Calculated properties

formula, space group, system, method, result, lab value
Ag3Au3In2, C2, -, MACE-MPA-0 (machine-learned potential), bulk modulus K 88 GPa, -
La3PSe2, C2/m, "Se_P^{0}, 36-atom cell, from the pure elements", PET-OMat-S (machine-learned potential), formation enthalpy -0.46 eV, -
normal spinel MgAl2O4, -, -, DFT-LDA, cell volume per atom 9.3 Å³ per atom, volume = 9.87 Å³/atom (diffraction)
ordered Mg0.4Hg0.2Zn0.4Se, I-4m2, "(100) surface, 6.2 Å film", HSE, γ_surf 0.39 J/m^2, -